DFT results

formula & symmetry & system & theory & result & experiment \\
\hline
Si$_3$Ge$_3$N$_8$ & Pm & Sb at the Ge position (site 1 of 3), 1 out of 6 & PBEsol & unit-cell parameter a 7.951 Å; b-axis lattice constant 3.032 Å; c-axis lattice parameter 7.793 Å; average distance from the dopant site to its 4 nearest neighbors 2.045 Å; relative change in volume per atom 2.077 % & - \\
B2 AlRu & - & - & r²SCAN & unit-cell parameter a 2.982 Å & a = 2.992 Å (quoted from Fleischer et al.) \\
Li3Bi & - & (0001) film, about 8 Å thick & PBE & unit-cell parameter a 4.800 Å; average nearest-neighbor distance ⟨d$_{NN}$⟩ 2.728 Å; out-of-plane distance between the outermost atoms 6.648 Å & - \\
tetragonal lead titanate & - & In at the Pb position, doped with 16.7% indium & PBE & unit-cell parameter a 3.832 Å; c-axis lattice parameter 4.764 Å; average distance from the dopant site to its 4 nearest neighbors 2.297 Å; relative change in volume per atom -0.346 % & - \\
HfTi$_2$VO$_8$ & Pm & - & PBEsol & unit-cell parameter a 6.012 Å; b-axis lattice constant 3.771 Å; c-axis lattice parameter 9.064 Å & - \\
La$_5$Sb$_3$ & P6$_3$/mcm & - & r²SCAN & unit-cell parameter a 9.588 Å; c-axis lattice parameter 6.670 Å & a = 9.42, c = 6.62 Å (D8_8) \\
MgZn$_4$O$_5$ & R3m & Al at the Zn position (site 1 of 4), doped with 6.25% aluminum & PBE & unit-cell parameter a 3.270 Å; c-axis lattice parameter 39.92 Å; average distance from the dopant site to its 4 nearest neighbors 1.820 Å; relative change in volume per atom -0.218 % & - \\
Ga$_4$Al$_4$P$_7$As & P3m1 & Ge at the P position (site 3 of 7), doped with 14.3% germanium & PBEsol & unit-cell parameter a 3.865 Å; c-axis lattice parameter 25.89 Å; average distance from the dopant site to its 4 nearest neighbors 2.485 Å; relative change in volume per atom 1.625 % & - \\
SnGe$_2$SSe$_2$ & P3m1 & Bi at the S position, 1 out of 4 & PBEsol & unit-cell parameter a 3.945 Å; c-axis lattice parameter 10.27 Å; average distance from the dopant site to its 6 nearest neighbors 2.936 Å; relative change in volume per atom 2.741 % & - \\
Pt$_3$Ni$_3$Sb$_2$ & P$\bar{4}$m2 & - & PBEsol & unit-cell parameter a 3.851 Å; c-axis lattice parameter 7.851 Å & - \\
LiCdSn & P63/mmc & - & PBEsol & unit-cell parameter a 4.825 Å; c-axis lattice parameter 6.491 Å & - \\
WMoSi$_4$ & Cmmm & - & PBEsol & unit-cell parameter a 4.525 Å; b-axis lattice constant 7.828 Å; c-axis lattice parameter 4.527 Å; density 8.120 g/cm^3; average nearest-neighbor distance ⟨d$_{NN}$⟩ 2.594 Å; closest atom–atom distance 2.585 Å & - \\
TiMo$_3$C$_2$N$_2$ & P$\bar{3}$m1 & Se at the C position, 1 out of 8 & PBEsol & unit-cell parameter a 2.900 Å; c-axis lattice parameter 11.38 Å; average distance from the dopant site to its 6 nearest neighbors 2.345 Å; relative change in volume per atom 3.496 % & - \\
GaAl5N6 & Cm & - & LDA & unit-cell parameter a 11.34 Å; b-axis lattice constant 3.105 Å; c-axis lattice parameter 7.335 Å; β (conventional cell) 104.6 deg & - \\
aluminum antimonide & I$\bar{4}$m2 & - & PBE & unit-cell parameter a 5.466 Å; c-axis lattice parameter 3.139 Å; density 5.267 g/cm^3; average nearest-neighbor distance ⟨d$_{NN}$⟩ 2.843 Å; closest atom–atom distance 2.843 Å & AlSb (F-43m): density 4.26 g/cm³ (300 K) \\
GeSi$_{11}$ & Cm & - & PBE & unit-cell parameter a 12.89 Å; b-axis lattice constant 3.889 Å; c-axis lattice parameter 10.99 Å & - \\
CsLi$_2$Cl$_3$ & Cmcm & Zn at the Li position, 1 out of 8 & PBEsol & unit-cell parameter a 9.646 Å; b-axis lattice constant 11.69 Å; c-axis lattice parameter 5.832 Å; average distance from the dopant site to its 4 nearest neighbors 2.563 Å; relative change in volume per atom 4.599 % & - \\
InGa$_2$As$_3$ & Imm2 & - & PBE & unit-cell parameter a 4.159 Å; b-axis lattice constant 12.49 Å; c-axis lattice parameter 5.903 Å; density 5.187 g/cm^3; average nearest-neighbor distance ⟨d$_{NN}$⟩ 2.515 Å; closest atom–atom distance 2.489 Å & - \\
WZ aluminum arsenide & - & - & PBEsol & unit-cell parameter a 4.008 Å; c-axis lattice parameter 6.587 Å; density 3.692 g/cm^3; average nearest-neighbor distance ⟨d$_{NN}$⟩ 2.457 Å; average distance d$_{avg}$ from Al to the 4 nearest atoms 2.460 Å & AlAs (F-43m): density 3.79 g/cm³ (298 K) \\
tetragonal Bi$_2$Pd & - & -1.2% biaxial strain in the (001) plane & PBE+D3(BJ) & unit-cell parameter a 3.334 Å; c-axis lattice parameter 12.89 Å & unstrained Bi2Pd (tetragonal beta phase, I4/mmm): a = 3.369, c = 12.98 Å (single crystal, X-ray diffraction) \\
A15 Nb3Al & Pm-3n & Mg substituting for Al, 12.5% Mg & r²SCAN & unit-cell parameter a 5.191 Å; average distance from the dopant site to its 12 nearest neighbors 2.957 Å; relative change in volume per atom 0.619 % & - \\
LaAgSb2 & P4/nmm & Bi substituting for Sb (4-fold site), 6.25% Bi & PBEsol & unit-cell parameter a 4.386 Å; c-axis lattice parameter 10.66 Å; average distance from the dopant site to its 4 nearest neighbors 2.920 Å; relative change in volume per atom 0.377 % & - \\
ZrVF$_6$ & I4/mmm & - & PBEsol & unit-cell parameter a 5.712 Å; c-axis lattice parameter 8.073 Å & - \\
Ga$_3$AlP$_3$As & Cm & - & PBEsol & unit-cell parameter a 12.90 Å; b-axis lattice constant 3.889 Å; c-axis lattice parameter 6.736 Å; density 4.033 g/cm^3; average nearest-neighbor distance ⟨d$_{NN}$⟩ 2.365 Å; average distance d$_{avg}$ from Al to the 4 nearest atoms 2.376 Å & - \\